Q: What does PBEsol give for a nanosheet of Ga$_{8}$Se$_{5}$Te$_{2}$S?
A: The ionization energy is 5.68 eV.

In the lab, TiO2 (P42/mnm) shows an ionisation energy of 8 eV ((110) face).
Task: estimate the HSEsol result for the (100) surface of rutile TiO2 (P42/mnm) (11.5 Å film).
Answer: ionization energy 8.75 eV

Q: What does LDA give for Va$_{O}$[0] (site 3 of 4) in a sheet of W$_{4}$S$_{3}$O$_{5}$ (calculated in a cell of 36 atoms) (remark: doubtful)?
A: The ionization energy is 5.40 eV.

Task: estimate the rev-vdW-DF2 result for a nanosheet of GeSb$_{2}$Se$_{2}$Te$_{2}$ (R3m, no. 160) (1-layer slab) (remark: doubtful).
Answer: ionization energy 5.35 eV

Measurements on AlN (P63mc) find an ionisation energy of 9.5 eV (air-exposed epitaxial film, unchanged after sputter and anneal, synchrotron ARUPS).
Q: What does HSE06@PBE give for aluminum nitride(10$\bar{1}$0) surface (16.1 Å slab)?
A: The ionization energy is 6.53 eV.

Q: What does PBE give for an atomically thin sheet of Sb2SSeTe (remark: doubtful)?
A: The ionization energy is 5.29 eV.

Experimentally, SiO2 (amorphous) has an ionisation energy of 9.4 eV.
Q: What does PBEsol give for silica(010) surface (Pna2$_{1}$, no. 33) (7.0 Å slab)?
A: The ionization energy is 7.98 eV.

Task: estimate the PBEsol result for InAlCO(11$\bar{2}$0) surface (P3m1, no. 156) (3.4 Å slab).
Answer: ionization energy 5.11 eV